When a chlorine atom occupying a sulfur lattice site (Cl_S) in CdGaAsS (R3m) (1 in 13) is calculated with r2SCAN+rVV10, the calculated widest gap in the density of states around EF is 0.965 eV and the calculated HOMO-LUMO gap is 0.000 eV.
When an iodine atom occupying a sulfur lattice site (I_S) in stannite-type silver zinc tin sulfide (1 in 16) is calculated with HSE06 hybrid DFT, the calculated widest gap in the density of states around EF is 0.774 eV and the calculated HOMO-LUMO gap is 0.000 eV.
When a sheet of W2SnS4Se2 is calculated with DFT-LDA, the calculated widest gap in the density of states around EF is 0.266 eV and the calculated HOMO-LUMO gap is 0.266 eV.
When undoped RuSi4P4 (P1) is measured, the band gap is 1.9 eV (powder, diffuse reflectance). When Sn substituting for P (site 4 of 4) in RuSi4P4 (P1) (1 in 24) is calculated with HSE06 hybrid DFT, the calculated widest gap in the density of states around EF is 1.545 eV and the calculated HOMO-LUMO gap is 0.000 eV.